First-principles data

r2SCAN meta-GGA gives BaGa12O19 (space group P63mc) a K_0 of 186 GPa.

r2SCAN+rVV10 predicts that r-boron monosulfide (space group R-3m) has a computed minimum direct band gap of 3.40 eV.

r2SCAN meta-GGA predicts that Ni2Mn3O8 (space group P-1) has a formation energy of -1.78 eV per atom.

r2SCAN+rVV10 gives NiAs-type cobalt arsenide an atomic volume of 13.4 Å3/atom. In the lab, CoAs (Cmcm) shows a volume of 13.43 Å³/atom (diffraction).

r2SCAN+rVV10 gives ZnHgAg2Cs2As2 (space group C2/m) a magnetization M of 0.00 Bohr magnetons per atom.

r2SCAN+U predicts that LiCrB2O6H2 (space group C2/c) has a crystal density of 3.46 g/cm^3 and an energy relative to competing phases of 62 meV per atom.

the learned potential PET-MAD, at its own relaxed structure and not DFT's gives ZnSrO (space group P-3m1) a MLIP-relaxed volume of 23.43 Å3/atom, a ML-potential energy of formation for structures optimised with the same potential of -1.427 eV per atom and an energy relative to competing phases from a machine-learning potential at its own optimized geometries of 585 meV per atom.

r2SCAN+rVV10 gives SiTeS (space group I212121) an atomic volume of 27.8 Å3/atom.

r2SCAN meta-GGA predicts that the (001) facet of ZnGe2(NH3)2(CH3)2SeS3 (space group P1) has a surface energy γ of 0.13 J/m^2.

r2SCAN meta-GGA predicts that LiFe2Pt (space group F-43m) has a formation energy of -0.15 eV per atom.

r2SCAN+rVV10 predicts that Bi4CaSr3Fr4 (space group P4/nmm) has a magnetization M of 0.00 Bohr magnetons per atom.

r2SCAN+rVV10 gives zinc-blende lithium iodide an atomic volume of 32.0 Å3/atom. In the lab, LiI (Fm-3m) shows a volume of 27.00 Å³/atom (diffraction).

r2SCAN+rVV10 gives the (11-1) surface of Cs2SrCdI6 (space group P21/c) a surface energy γ of 0.26 J/m^2.

PET-MAD, harmonic, on a structure that the potential relaxed and DFT didn't predicts that Ti2WO7 (space group P21) has a MLIP-predicted lowest ω_opt(Γ) (< 0 if imaginary) of 28 cm^-1, a ML-potential frequency of the top Gamma-point phonon excluding the LO shift of 945 cm^-1, a minimum phonon frequency over cell-doubling q-points with a machine-learned interatomic potential (negative values denote imaginary frequencies) of 15 cm^-1 and a phonon ω_max (MLIP) of 978 cm^-1.

r2SCAN meta-GGA predicts that MgSiN2 (magnesium silicon nitride) (space group R-3m) has a formation energy of -1.08 eV per atom.

r2SCAN+U gives CuCaO2 (space group C2/m) a magnetization M of 0.00 Bohr magnetons per atom.